In2AlP2As (I-4m2) by PBE+D3 => average volume per atom 25.0 Å³ per atom
cubic CsK2Sb by PET-OMat-S+D3(BJ) (machine-learned potential) => average volume per atom 39.3 Å³ per atom
2H-AgGaO2 by WC => average volume per atom 12.1 Å³ per atom; vs observed: AgGaO2 (Pna21): volume = 13.59 Å³/atom (293 K, diffraction)
NaMg5 (P-62m) by r²SCAN => average volume per atom 23.9 Å³ per atom
tetragonal CdZn2SSe2 (No. 119) by PET-OMat-S (machine-learned potential) => average volume per atom 24.3 Å³ per atom
α-LaC2 by r²SCAN+SOC => average volume per atom 17.1 Å³ per atom; vs observed: volume = 16.95 Å³/atom (diffraction)
tetragonal Mg2ZnTe3 (No. 119) by PET-OMAD-S (machine-learned potential) => average volume per atom 31.5 Å³ per atom
trigonal Zr2N2S (No. 164), P = 8 GPa by WC => average volume per atom 13.7 Å³ per atom; vs observed: Zr2N2S (P-3m1) at ambient pressure: volume = 14.43 Å³/atom (diffraction)
NaAg2Sb (Fm-3m) by PBEsol => average volume per atom 20.0 Å³ per atom
B2 TiRu, under biaxial strain of +1% in the (110) plane by PBE => average volume per atom 14.9 Å³ per atom; vs observed: unstrained TiRu (Pm-3m): volume = 14.47 Å³/atom (diffraction)
trigonal AlYO3 (No. 156) by PET-OMAD-S (machine-learned potential) => average volume per atom 11.9 Å³ per atom; vs observed: AlYO3 (P63/mmc): volume = 12.34 Å³/atom (diffraction)
alpha-B by r²SCAN+rVV10 => average volume per atom 7.2 Å³ per atom; vs observed: volume = 7.32 Å³/atom (diffraction)
rhombohedral B2PSb (No. 160), under biaxial strain of +3% in the (0001) plane by revPBE+D3(BJ)+SOC => average volume per atom 15.1 Å³ per atom
rhombohedral InAlO3 (No. 160), under biaxial strain of +2.4% in the (0001) plane by MACE-MPA-0 (machine-learned potential) => average volume per atom 11.6 Å³ per atom
cubic Cu (No. 225), under biaxial strain of +0.8% in the (001) plane by MACE-MPA-0 (machine-learned potential) => average volume per atom 12.1 Å³ per atom; vs observed: unstrained Cu (Fm-3m): volume = 11.81 Å³/atom (diffraction)
body-centered cubic Mo, P = 7.5 GPa by PET-MAD-S 1.6 (machine-learned potential) => average volume per atom 15.2 Å³ per atom; vs observed: Mo (Im-3m) at ambient pressure: volume = 15.59 Å³/atom (diffraction)
W2Al3 (I4/mmm) by PBEsol => average volume per atom 15.2 Å³ per atom
tetragonal TaWSi4 (No. 123) by rev-vdW-DF2 => average volume per atom 14.1 Å³ per atom
ThCr2Si2-type LaCo2Si2 (I4/mmm) by PBEsol => average volume per atom 15.6 Å³ per atom; vs observed: volume = 16.27 Å³/atom (diffraction)
antifluorite Na2Se (Fm-3m), -2% biaxial strain in the (110) plane by LDA => average volume per atom 24.1 Å³ per atom; vs observed: unstrained Na2Se (Fm-3m): volume = 26.31 Å³/atom (diffraction)
rock-salt PbTe (Fm-3m), +2.25% biaxial strain in the (001) plane by PBE => average volume per atom 36.7 Å³ per atom; vs observed: unstrained PbTe (Fm-3m): volume = 33.60 Å³/atom (diffraction)
hexagonal close-packed Zn, under biaxial strain of +1.5% in the (11-20) plane by LDA => average volume per atom 14.1 Å³ per atom; vs observed: unstrained Zn (P63/mmc): volume = 15.21 Å³/atom (diffraction)
stishovite (SiO2), +2% [110] uniaxial strain by non-SCC DFTB (tight binding) => average volume per atom 7.6 Å³ per atom; vs observed: unstrained SiO2 (P42/mnm): volume = 7.76 Å³/atom (diffraction)
AgZnN (F-43m) by PBEsol => average volume per atom 13.1 Å³ per atom
rock-salt NbC, +1.2% [110] uniaxial strain by MEAM (force field) => average volume per atom 11.9 Å³ per atom; vs observed: unstrained NbC (Fm-3m): volume = 11.16 Å³/atom (diffraction)
cristobalite-type BAsO4 (I-4) by r²SCAN => average volume per atom 11.5 Å³ per atom; vs observed: volume = 11.26 Å³/atom (diffraction)
cubic BeTe (No. 216), +2% [111] uniaxial strain by PW91 => average volume per atom 23.1 Å³ per atom
tetragonal Ta2RuCu (No. 139) by r²SCAN => average volume per atom 15.2 Å³ per atom
3R-CaSi2 (No. 166) by AM05 => average volume per atom 21.9 Å³ per atom; vs observed: CaSi2 (P-3m1): volume = 22.25 Å³/atom (diffraction)
cubic Li3Au (No. 225) by PET-OMAD-S (machine-learned potential) => average volume per atom 15.0 Å³ per atom; vs observed: volume = 15.64 Å³/atom (diffraction)
tetragonal TlInSe2 by vdW-DF2 => average volume per atom 32.8 Å³ per atom; vs observed: volume = 27.90 Å³/atom (diffraction)
β-brass (CuZn) by PET-OMat-S (machine-learned potential) => average volume per atom 13.0 Å³ per atom; vs observed: volume = 12.77 Å³/atom (diffraction)